When ilmenite-type zinc metastannate (R-3, no. 148) is calculated with PBE0@PBE, the theoretical band gap is 4.0 eV. Experiment gives ZnSnO3 (R-3) a band gap of 3.7 eV (powder, optical absorption).
When FePtNi (Amm2) is calculated with PBEsol+DMFT, the theoretical band gap is 0.0 eV.
When C5N4 (R3c, no. 161) is calculated with HSE06+D3, the theoretical band gap is 7.7 eV.
We ran HSE06+D3 on C2H3P (Cmc21) and found that its theoretical band gap is 4.7 eV.
When Pb5Se2S2Te (Immm, no. 71) is calculated with hybrid DFT (HSE06), the theoretical band gap is 0.7 eV.
We ran DD-PBE0 on Be2C3 (Pnnm, no. 58) and found that its theoretical band gap is 1.9 eV.
When TiNb5NiPt (Pmm2, no. 25) (+1.5% biaxial strain in the (100) plane, other dimensions held) is calculated with hybrid DFT (HSE06), the theoretical band gap is 0.0 eV.
When Ca3NiTiO6 (R-3c, no. 167) is calculated with PBEsol+DMFT, the theoretical band gap is 3.4 eV.